Computed values

Task: estimate the PBE+D3(BJ) result for the niobium tungsten molybdenum sulfide Nb₂WMoS₈ [Cm] (-4.5% uniaxial strain along [001]).
Answer: lattice constant a 24.47 angstrom, unit-cell parameter b 3.272 angstrom, c lattice constant 5.350 angstrom, mass density 5.733 g/cm^3, average nearest-neighbor distance 2.401 angstrom and distance from sulfur to the closest atom in its first coordination shell 2.380 angstrom

Q: What does GGA-PBE give for ZnMnSeS [P3m1]?
A: The lattice constant a is 4.010 angstrom, the c lattice constant is 26.36 angstrom, the mass density is 4.186 g/cm^3, the average nearest-neighbor distance is 2.438 angstrom, the distance from zinc to the closest atom in its first coordination shell is 2.363 angstrom and the longest Zn–X distance (X = first-shell neighbor) is 2.480 angstrom.

Q: What does GGA-PBEsol give for TiTaSi4 [Amm2] (+0.75% biaxial strain in the (001) plane)?
A: The lattice constant a is 3.603 angstrom, the unit-cell parameter b is 3.555 angstrom, the c lattice constant is 13.46 angstrom, the mass density is 6.574 g/cm^3, the average nearest-neighbor distance is 2.517 angstrom and the distance from silicon to the closest atom in its first coordination shell is 2.418 angstrom.

Q: What does GGA-PBE give for Li3Al3N2F6 [P-4m2] (at 8 GPa)?
A: The lattice constant a is 3.870 angstrom, the c lattice constant is 8.174 angstrom, the mass density is 3.307 g/cm^3, the average nearest-neighbor distance is 1.885 angstrom and the ⟨d_NN⟩ (Li site, 4-fold coordination) is 1.948 angstrom.

Q: What does GGA-PBE give for intermetallic VCo₈Ni₃Ga₄ [R-3m]?
A: The lattice constant a is 4.033 angstrom and the c lattice constant is 39.50 angstrom.

Task: estimate the GGA-PBEsol result for the indium gallium magnesium oxide InGaMgO₄ [R3m] (-3% biaxial strain in the (0001) plane).
Answer: lattice constant a 3.245 angstrom, c lattice constant 26.04 angstrom, mass density 5.723 g/cm^3, average nearest-neighbor distance 1.966 angstrom, distance from indium to the closest atom in its first coordination shell 2.172 angstrom and longest In–X distance (X = first-shell neighbor) 2.184 angstrom

Q: What does GGA-PBE give for NiAs-type PtSb [P63/mmc]?
A: The lattice constant a is 4.227 angstrom, the c lattice constant is 5.537 angstrom, the mass density is 12.28 g/cm^3, the average nearest-neighbor distance is 2.787 angstrom, the distance from antimony to the closest atom in its first coordination shell is 2.806 angstrom and the longest Sb–X distance (X = first-shell neighbor) is 2.806 angstrom.
Experiment gives it a = 4.13, c = 5.47 Å (NiAs type).

Task: estimate the r²SCAN result for the lead indium zirconium oxide PbIn₂ZrO₆ [R32] (at 4.5 GPa).
Answer: lattice constant a 5.759 angstrom, c lattice constant 13.75 angstrom, mass density 7.874 g/cm^3, average nearest-neighbor distance 2.080 angstrom, distance from lead to the closest atom in its first coordination shell 2.362 angstrom and longest Pb–X distance (X = first-shell neighbor) 2.362 angstrom

Q: What does GGA-PBEsol give for PtGe3Se3Te [P4/mmm]?
A: The lattice constant a is 5.535 angstrom, the c lattice constant is 5.451 angstrom, the mass density is 7.730 g/cm^3 and the average nearest-neighbor distance is 2.726 angstrom.

Q: What does PBE+D3(BJ) give for NbW₃SSe₇ [P3m1] (+2% uniaxial strain along [1-100])?
A: The lattice constant a is 3.343 angstrom, the c lattice constant is 25.19 angstrom, the mass density is 8.477 g/cm^3, the average nearest-neighbor distance is 2.529 angstrom, the distance from tungsten to the closest atom in its first coordination shell is 2.430 angstrom and the longest W–X distance (X = first-shell neighbor) is 2.564 angstrom.

Task: estimate the PBE+D3(BJ) result for the niobium tungsten molybdenum sulfide NbWMo₂S₈ [Pmm2] (-2% uniaxial strain along [100]).
Answer: lattice constant a 3.126 angstrom, unit-cell parameter b 11.97 angstrom, c lattice constant 5.555 angstrom, mass density 5.794 g/cm^3, average nearest-neighbor distance 2.402 angstrom and distance from niobium to the closest atom in its first coordination shell 2.427 angstrom

Q: What does GGA-PBEsol give for intermetallic Tc₂Al [I4/mmm] (-1.5% uniaxial strain along [001])?
A: The lattice constant a is 2.968 angstrom, the c lattice constant is 9.327 angstrom, the mass density is 9.007 g/cm^3, the average nearest-neighbor distance is 2.597 angstrom, the distance from technetium to the closest atom in its first coordination shell is 2.581 angstrom and the longest Tc–X distance (X = first-shell neighbor) is 3.160 angstrom.
As measured, unstrained Tc2Al (I4/mmm) has a density of 8.895 g/cm³ (X-ray). As measured, unstrained Tc2Al (MoSi2 type, I4/mmm) has a = 2.977, c = 9.476 Å.

Q: What does GGA-PBEsol give for the lithium copper zirconium antimonide LiCuZr₄Sb₆ [I-42m] (-2% uniaxial strain along [110])?
A: The lattice constant a is 5.506 angstrom, the c lattice constant is 17.14 angstrom, the mass density is 7.455 g/cm^3, the average nearest-neighbor distance is 2.852 angstrom, the distance from lithium to the closest atom in its first coordination shell is 2.754 angstrom and the longest Li–X distance (X = first-shell neighbor) is 3.061 angstrom.

Task: estimate the r²SCAN result for HfTi₅C₃N₃ [Cm] (+2.4% biaxial strain in the (100) plane).
Answer: lattice constant a 13.28 angstrom, unit-cell parameter b 3.139 angstrom, c lattice constant 6.291 angstrom, mass density 6.465 g/cm^3, average nearest-neighbor distance 2.120 angstrom and distance from nitrogen to the closest atom in its first coordination shell 2.089 angstrom

Q: What does GGA-PBE give for intermetallic CuIn₄ [I4/mmm]?
A: The lattice constant a is 3.302 angstrom, the c lattice constant is 21.65 angstrom, the mass density is 7.356 g/cm^3 and the average nearest-neighbor distance is 3.045 angstrom.

Task: estimate the r²SCAN result for Ba₂Sb₂O₅ [P2₁/c] (+1% biaxial strain in the (001) plane).
Answer: lattice constant a 7.282 angstrom, unit-cell parameter b 7.652 angstrom, c lattice constant 5.882 angstrom, mass density 6.092 g/cm^3, average nearest-neighbor distance 2.137 angstrom and distance from antimony to the closest atom in its first coordination shell 1.960 angstrom

Q: What does r²SCAN give for intermetallic Ag₂Cu₂Al₃ [I4mm]?
A: The lattice constant a is 3.175 angstrom, the c lattice constant is 20.20 angstrom, the mass density is 6.911 g/cm^3, the average nearest-neighbor distance is 2.588 angstrom, the distance from copper to the closest atom in its first coordination shell is 2.494 angstrom and the longest Cu–X distance (X = first-shell neighbor) is 2.797 angstrom.

Task: estimate the GGA-PBEsol result for the barium calcium niobium oxide BaCaNb₂O₆ [P4/mmm].
Answer: lattice constant a 4.033 angstrom, c lattice constant 8.055 angstrom, mass density 5.821 g/cm^3 and average nearest-neighbor distance 2.166 angstrom

Task: estimate the rVV10 result for the indium copper sulfide InCuS [Pma2].
Answer: lattice constant a 7.068 angstrom, unit-cell parameter b 4.178 angstrom, c lattice constant 9.928 angstrom, mass density 4.768 g/cm^3 and average nearest-neighbor distance 2.338 angstrom

Q: What does PBE+U give for CrVO4-type PVO₄?
A: The lattice constant a is 5.293 angstrom, the unit-cell parameter b is 7.941 angstrom and the c lattice constant is 6.449 angstrom.
In the lab, it shows a = 5.232, b = 7.774, c = 6.285 Å (diffraction, on the paper's own axes).

Q: What does PBE+D3(BJ) give for CdZnH₂F₂ [Cmmm]?
A: The lattice constant a is 6.015 angstrom, the unit-cell parameter b is 7.365 angstrom, the c lattice constant is 3.220 angstrom, the mass density is 5.071 g/cm^3 and the average nearest-neighbor distance is 1.902 angstrom.

Q: What does GGA-PBE give for the scandium indium nitride Sc₃In₂N₅ [I4/mmm] (+1.5% uniaxial strain along [001])?
A: The lattice constant a is 3.231 angstrom, the c lattice constant is 23.50 angstrom, the mass density is 5.883 g/cm^3, the average nearest-neighbor distance is 2.263 angstrom, the distance from scandium to the closest atom in its first coordination shell is 2.230 angstrom and the longest Sc–X distance (X = first-shell neighbor) is 2.369 angstrom.

Q: What does GGA-PBEsol give for MnFe2Ni9 [P4/mmm] (-0.5% biaxial strain in the (001) plane)?
A: The lattice constant a is 3.478 angstrom, the c lattice constant is 10.55 angstrom, the mass density is 9.042 g/cm^3, the average nearest-neighbor distance is 2.455 angstrom, the distance from manganese to the closest atom in its first coordination shell is 2.459 angstrom and the longest Mn–X distance (X = first-shell neighbor) is 2.496 angstrom.

Task: estimate the GGA-PBE result for the lead manganese mercury oxide Pb₂MnHgO₄ [P4/mmm] (at 5 GPa).
Answer: lattice constant a 3.700 angstrom, c lattice constant 9.337 angstrom, mass density 9.533 g/cm^3, average nearest-neighbor distance 2.172 angstrom, distance from mercury to the closest atom in its first coordination shell 2.746 angstrom and longest Hg–X distance (X = first-shell neighbor) 2.746 angstrom

Q: What does GGA-PBEsol give for TiSiN₂O [Cc]?
A: The lattice constant a is 9.570 angstrom, the unit-cell parameter b is 5.816 angstrom, the c lattice constant is 5.095 angstrom, the mass density is 2.810 g/cm^3, the average nearest-neighbor distance is 1.717 angstrom and the conventional unit cell angle β is 90.14 °.

Q: What does GGA-PBEsol give for the titanium vanadium oxide TiVO₄ [Cmmm] (+1% biaxial strain in the (010) plane)?
A: The lattice constant a is 6.505 angstrom, the unit-cell parameter b is 6.477 angstrom, the c lattice constant is 2.903 angstrom, the mass density is 4.420 g/cm^3, the average nearest-neighbor distance is 1.929 angstrom and the distance from titanium to the closest atom in its first coordination shell is 1.944 angstrom.

Task: estimate the GGA-PBE result for the lead zirconium titanium oxide Pb₃ZrTi₂O₉ [Pmm2].
Answer: lattice constant a 3.953 angstrom, unit-cell parameter b 11.77 angstrom, c lattice constant 4.628 angstrom, mass density 7.344 g/cm^3 and average nearest-neighbor distance 2.024 angstrom

Q: What does GGA-PBE give for Cr3Fe3Sn2 [P-6m2] (-1% uniaxial strain along [0001])?
A: The lattice constant a is 5.516 angstrom, the c lattice constant is 4.304 angstrom, the mass density is 8.213 g/cm^3, the average nearest-neighbor distance is 2.476 angstrom, the distance from tin to the closest atom in its first coordination shell is 2.764 angstrom and the longest Sn–X distance (X = first-shell neighbor) is 2.842 angstrom.

Task: estimate the PBE+D3(BJ) result for the copper gallium sulfide CuGaS₂ [P4/mmm].
Answer: lattice constant a 3.545 angstrom, c lattice constant 4.939 angstrom, mass density 5.281 g/cm^3, average nearest-neighbor distance 2.469 angstrom, distance from copper to the closest atom in its first coordination shell 2.469 angstrom and longest Cu–X distance (X = first-shell neighbor) 2.507 angstrom
Measurements on CuGaS2 (gallite, I-42d) find a density of 4.35 g/cm³ (calculated from X-ray cell).

Task: estimate the GGA-PBE result for Cd8S4Se3Te [Pm] (-1% uniaxial strain along [001]).
Answer: lattice constant a 7.508 angstrom, unit-cell parameter b 4.328 angstrom, c lattice constant 14.21 angstrom, mass density 5.080 g/cm^3, average nearest-neighbor distance 2.606 angstrom and distance from cadmium to the closest atom in its first coordination shell 2.546 angstrom

Q: What does GGA-PBEsol give for HfZrSi₂O₈ [I-4m2] (+3% biaxial strain in the (001) plane)?
A: The lattice constant a is 6.805 angstrom, the c lattice constant is 5.887 angstrom, the mass density is 5.529 g/cm^3, the average nearest-neighbor distance is 1.740 angstrom, the distance from zirconium to the closest atom in its first coordination shell is 2.199 angstrom and the longest Zr–X distance (X = first-shell neighbor) is 2.236 angstrom.

Q: What does GGA-PBEsol give for GeSi5C5Sn [P3m1]?
A: The lattice constant a is 3.226 angstrom, the c lattice constant is 16.70 angstrom, the mass density is 4.324 g/cm^3 and the average nearest-neighbor distance is 1.945 angstrom.